trigonal CdS2Te2Zn3(11-20) surface (space group P3m1, No. 156), slab thickness = 4.1 Å | HISS+SOC | theoretical energy gap 3.6 eV
orthorhombic CdPbSnTe3(100) surface (space group Imm2, No. 44), slab thickness = 6.6 Å | HSEsol+SOC | theoretical energy gap 0.0 eV
tetragonal Al5Co4Zn(110) surface (space group P4/mmm, No. 123), slab thickness = 4.0 Å | BEEF-vdW | theoretical energy gap 0.0 eV
monoclinic GaNi4SbZr2 (space group C2/m, No. 12) | HISS | theoretical energy gap 0.0 eV
tetragonal GeSiTa4(101) surface (space group P4/mcc, No. 124), slab thickness = 5.9 Å | hybrid DFT (HSE06) | theoretical energy gap 0.0 eV
BiInMgSn, slab model of the (110) surface, ~7 Å thick, indexed on the ordered crystal's axes, outermost In replaced by Cd | vdW-DF3-opt1 | theoretical energy gap 0.0 eV
Rb4SeTe (space group R-3m) | WC | theoretical energy gap 2.0 eV
rhombohedral GaSnTe (space group R-3m, No. 166), freestanding sheet, 2 ML | HSE06+D3(BJ) | theoretical energy gap 0.0 eV
orthorhombic Cu2O3Zn(100) surface (space group Pmmn, No. 59), slab thickness = 7.8 Å | WC | theoretical energy gap 0.2 eV
PdPtSn2S8 (space group P-1) | DD-r2SCANH | theoretical energy gap 1.1 eV
Ba2In2O5 (space group C2/m) | hybrid DFT (HSE06) | theoretical energy gap 3.2 eV [observed: Ba2In2O5 (Ima2): optical gap = 2.94 eV (at an unstated temperature, by diffuse reflectance spectroscopy, on a polycrystal)]
rhombohedral O6RuSr4 (space group R-3c, No. 167) | hybrid DFT (HSE06) | theoretical energy gap 1.6 eV
orthorhombic As2Ba2Mg(100) surface (space group Cmc21, No. 36), slab thickness = 9.1 Å | hybrid DFT (HSE06) | theoretical energy gap 1.0 eV
Ga2HfY2, slab model of the (100) surface, ~14 Å thick, indexed on the ordered crystal's axes, outermost Ga replaced by Pb | hybrid DFT (HSE06) | theoretical energy gap 0.0 eV
tetragonal Ga2Mg(110) surface (space group I4/mmm, No. 139), slab thickness = 10.7 Å | DFT (PBEsol) | theoretical energy gap 0.0 eV
cubic MnMo3V4 (space group Im-3m, No. 229) | LDA (VWN) | theoretical energy gap 0.0 eV
SiTaTi, slab model of the (100) surface, ~11 Å thick, indexed on the ordered crystal's axes, outermost Ti replaced by Hf | hybrid DFT (HSE06) | theoretical energy gap 0.0 eV
ZrTiAs (space group I4/mmm), (100) surface, 5.6 Å film | hybrid DFT (HSE06) | theoretical energy gap 0.0 eV
hexagonal Mg2NiSi(11-20) surface (space group P63/mmc, No. 194), slab thickness = 4.1 Å | HISS | theoretical energy gap 0.0 eV
hexagonal Rh3W(10-11) surface (space group P63/mmc, No. 194), slab thickness = 12.7 Å | hybrid DFT (HSE06) | theoretical energy gap 0.0 eV
Ti4MnRh3 (space group P4/mmm), (110) surface, 4.2 Å film | hybrid DFT (HSE06) | theoretical energy gap 0.0 eV
orthorhombic Sr2CuO3 (distrontium cuprate) (space group Immm, No. 71) | AM05 (remark: doubtful: the cells may be in different spin or electronic states, so their differences needn't come from the stated change) | theoretical energy gap 0.0 eV [observed: band gap = 1.5 eV (single-chain cuprate)]
monoclinic Al2Te3 (aluminum telluride) (space group Cc, No. 9) | sX-LDA | theoretical energy gap 1.8 eV [observed: Al2Te3 (phase not stated): band gap = 2.4 eV]
tetragonal Rh2Ru (space group I4/mmm, No. 139) | DFT (PBEsol) | theoretical energy gap 0.0 eV
tetragonal Au2SnSr3(110) surface (space group P4/mmm, No. 123), slab thickness = 10.7 Å | DFT (r2SCAN) | theoretical energy gap 0.0 eV
monoclinic AlPt6Y2 (space group C2/m, No. 12) | EV93 | theoretical energy gap 0.0 eV
Co4Cu, slab model of the (110) surface, t_film ≈ 12 Å, surface ∥ parent {210}_cubic | DFT-LDA | theoretical energy gap 0.0 eV
InMgZn, slab model of the (11-20) surface, approximately 9 Å thick | optB86b-vdW | theoretical energy gap 0.0 eV
tetragonal Cu2O2ScSe2Y (space group P4mm, No. 99) | MS0 | theoretical energy gap 1.5 eV
tetragonal In2MgPo4(101) surface (space group I-42m, No. 121), slab thickness = 11.4 Å | hybrid DFT (HSE06) | theoretical energy gap 1.1 eV
YScAu2Ga2 (space group P-3m1), (11-20) surface, 8.8 Å film | DFT (PBEsol) | theoretical energy gap 0.0 eV
Ba2CuN2 (space group I4/mmm), (100) surface, 8.0 Å film | PBEsol+DMFT | theoretical energy gap 0.0 eV